MgCd4Zn3O8 (space group Pm, No. 6), +2.4% [001] uniaxial strain; SevenNet-0 (machine-learned potential); E_strain: 2.033 meV atom⁻¹; uniaxial normal stress (compression negative): 1.923 GPa
InGa2AlS6 (space group R3, No. 146); DFT-PBEsol; ΔHf: -0.69 eV per atom
trigonal Se (space group P3221), +3.6% biaxial strain in the (11-20) plane; PBE+D3(BJ); volume per atom: 25.4 Å³/atom; vs experimental value: unstrained Se (P3121): volume 26.10 Å³/atom (diffraction)
bcc indium metal; DFT-PBE; volume per atom: 27.6 Å³/atom; vs experimental value: In (I4/mmm): volume 25.49 Å³/atom (diffraction)
Li2AgIn (space group F-43m, No. 216); DFT-PBEsol; volume per atom: 17.0 Å³/atom; vs experimental value: volume 17.74 Å³/atom (diffraction)
Cu2InGaO4 (space group P-3m1, No. 164); HSEsol; calculated bandgap energy: 1.83 eV
Ge2ZrSiO6 (space group Pmm2, No. 25); DFT-PBEsol; directionally averaged hole effective mass (harmonic mean): 0.581 m0
CuSn3 (space group Pm-3m, No. 221); DFT-PBE; average DOS within approximately ±0.2 eV of the Fermi level: 0.441 states/eV per atom
Sr2FeAs2O8 (space group C2/m); DFT-r2SCAN; net magnetization: 0.00 μB/atom
ordered Zr0.5Ti0.5Se2 (space group I-4m2, No. 119), biaxially strained by +1.5% in the (001) plane; DFT (LDA); lattice parameter a: 5.221 Å; lattice parameter c: 10.22 Å; theoretical density: 5.426 g/cc; average nearest-neighbor distance: 2.556 Å; d_min(Zr–first shell): 2.611 Å; largest Zr–ligand distance in the first coordination shell: 2.618 Å
RbAlSiO4 (space group P6_3, No. 173); DFT-PBE; volume per atom: 15.7 Å³/atom
Co3Au3Sn2 (space group R3m, No. 160), external pressure of 6 GPa; PET-OMat-S (machine-learned potential); volume per atom: 16.7 Å³/atom
WSSe, 2D sheet, biaxially strained in plane by -1.5%; DFT-HSE06; calculated bandgap energy: 2.32 eV
ScInAl2O6 (space group R3, No. 146), biaxially strained by -2% in the (0001) plane; DFT-PBEsol; effective mass of electrons: 0.43 m0
CaCo2ZrO6 (space group R32, No. 155), external pressure of 4.5 GPa; mBJ (remark: doubtful); calculated bandgap energy: 0.30 eV
gallium monotelluride, 2D sheet; DFT-r2SCAN; average in-plane Young's modulus Y2D: 64.17 N/m
Cr7AgO12 (space group Im-3, No. 204); DFT-r2SCAN; calculated Eg sampled on the k-grid (possibly larger than the full-zone gap, set to 0 when less than 0.1 eV): 0.00 eV
ordered Zr0.5Ti0.5S3, 2D sheet, biaxially strained in plane by +4.5%; PET-OMAD-S+D3(BJ) (machine-learned potential); E_strain: 31.07 meV atom⁻¹; mean normal membrane stress (tension positive): 4.699 N/m
Ba2SrCaTi4O12 (space group I4/mmm, No. 139), biaxially strained by -3% in the (110) plane; PET-OMAD-S (machine-learned potential); volume per atom: 11.6 Å³/atom
ordered Sn0.25Si0.75O2 (space group P2/m, No. 10), +1.5% [001] uniaxial strain; DFT-PBEsol; static dielectric constant: 11.9
Mg2GeZnO4 (space group Amm2, No. 38), at the lattice parameters of Mg2CdZnO4; DFT-HSE06; calculated lowest direct bandgap: 2.860 eV
Nb4C3 (space group R-3m, No. 166), -1.5% [11-20] uniaxial strain; DFT-PBEsol (remark: doubtful: the cells may differ in a second way, such as a distortion that only some of them made, so their differences needn't come from the stated change); volume per atom: 12.1 Å³/atom
Sr2HfZrO6 (space group C2/m, No. 12); MACE-MPA-0 (machine-learned potential); volume per atom: 14.2 Å³/atom
calcite lutetium orthoborate (space group R-3c, No. 167), ε_biax = +2% in the (0001) plane, all other strains zero; DFT-r2SCAN; effective mass of electrons: 0.45 m0
silicon(IV) oxide (space group Fd-3m, No. 227), +1.2% [001] uniaxial strain; DFT-r2SCAN; volume per atom: 16.9 Å³/atom; vs experimental value: unstrained SiO2 (Fd-3m): volume 15.04 Å³/atom (diffraction)
IrPt2NiSi2 (space group R-3m), at 4 GPa; revPBE; average DOS within approximately ±0.2 eV of the Fermi level: 0.625 states/eV per atom
rock-salt zinc monoxide, biaxially strained by +1.5% in the (001) plane; DFT-PBE; volume per atom: 10.3 Å³/atom; vs experimental value: unstrained ZnO (P63mc): volume 11.90 Å³/atom (298 K, diffraction)
Ta3W3C4 (space group P3m1, No. 156); MACE-MPA-0 (machine-learned potential); stiffness matrix element C44: 81.95 GPa
Ru2CoNiSi8 (space group C2/m, No. 12), biaxially strained by +1% in the (001) plane; DFT (LDA); average DOS within approximately ±0.4 eV of the Fermi level: 0.244 states/eV per atom
Zr4CAs4 (space group I4/mmm, No. 139), biaxially strained by +4.5% in the (001) plane; DFT-PBEsol; lattice strain perpendicular to the (001) planes: -5.613 %
ordered Zr0.5Ti0.5O2 (space group Pc, No. 7), +1.5% [100] uniaxial strain, lateral dimensions fixed; DFT-PBEsol (remark: doubtful); effective mass of electrons: 1.81 m0
AlTaSe2Te2, sheet, +1.5% uniaxial strain along a shortest lattice vector; DFT-PBEsol; lattice parameter a: 3.447 Å; unit-cell edge length b: 6.726 Å; average nearest-neighbor distance: 2.612 Å; thickness d from the bottommost to the topmost atom: 3.414 Å; d_min(Te–first shell): 2.790 Å; largest Te–ligand distance in the first coordination shell: 2.877 Å